Calculated properties

HSE predicts that a S-on-As substitution (site 2 of 3) in InAl5As6 in #115 (site fraction 1/12) has a calculated max. energy gap near EF of 1.488 eV and a calculated E_gap (HOMO-LUMO) of 0.000 eV. HSE gives W substituting for Gd in GdTaO4 in P2/c (1 in 4) a calculated max. energy gap near EF of 3.392 eV, a calculated E_gap (HOMO-LUMO) of 1.984 eV, a total magnetization of the cell of 24 Bohr magnetons and a largest local spin magnetic moment μ_spin of 6.925 Bohr magnetons. DD-r2SCANH predicts that a Mo-on-W substitution in HfW2O8 in #164 (site fraction 1/6) has a calculated max. energy gap near EF of 6.617 eV and a calculated E_gap (HOMO-LUMO) of 6.617 eV. HSE gives a P-on-S substitution in CsAcS2 in #166 (site fraction 1/14) a calculated max. energy gap near EF of 1.419 eV, a calculated E_gap (HOMO-LUMO) of 1.223 eV, a total magnetization of the cell of 1 Bohr magnetons and a largest local spin magnetic moment μ_spin of 0.665 Bohr magnetons. HSE gives a Lu-on-Pb substitution in clausthalite (PbSe) (dopant: Lu, 6.25%) a calculated max. energy gap near EF of 0.919 eV and a calculated E_gap (HOMO-LUMO) of 0.000 eV. As measured, undoped PbSe (cubic, Fm-3m) has a band gap of 0.27 eV (300 K). GW (G₀W₀@r2SCAN) gives monoclinic Rb2KYF6 a calculated max. energy gap near EF of 10.22 eV and a calculated E_gap (HOMO-LUMO) of 10.22 eV. DD-PBE0 predicts that a Ti-on-Cd substitution in CdGeP2 chalcopyrite (site fraction 1/8) has a calculated max. energy gap near EF of 0.840 eV, a calculated E_gap (HOMO-LUMO) of 0.840 eV, a total magnetization of the cell of 2 Bohr magnetons and a largest local spin magnetic moment μ_spin of 1.291 Bohr magnetons. Experimentally, undoped CdGeP2 (I-42d) has a band gap of 1.8 eV. HSE predicts that S substituting for O in Ba2MgMoO6 in Fm-3m (1 in 24) has a calculated max. energy gap near EF of 2.678 eV and a calculated E_gap (HOMO-LUMO) of 2.678 eV. As measured, undoped Ba2MgMoO6 (Fm-3m) has a band gap of 2.7 eV (powder, diffuse reflectance). GGA-PBEsol predicts that a neutral Se vacancy (next to 3 Ba, 2 Pb and 1 Sr) in Ba2SrPbSe4 in P2/m (32-atom cell) has a calculated max. energy gap near EF of 1.234 eV and a calculated E_gap (HOMO-LUMO) of 0.644 eV. HSE gives a neutral O monovacancy (next to 1 Rh and 2 Ta) in RhTaO4 in #13 (48-atom supercell) a calculated max. energy gap near EF of 1.421 eV and a calculated E_gap (HOMO-LUMO) of 1.421 eV. r²SCAN predicts that Ga2AlAsSb2 in #3 has a calculated max. energy gap near EF of 0.624 eV and a calculated E_gap (HOMO-LUMO) of 0.624 eV. GW (G₀W₀@r2SCAN) predicts that Tl2GeF6 in #225 has a calculated max. energy gap near EF of 7.724 eV and a calculated E_gap (HOMO-LUMO) of 7.724 eV.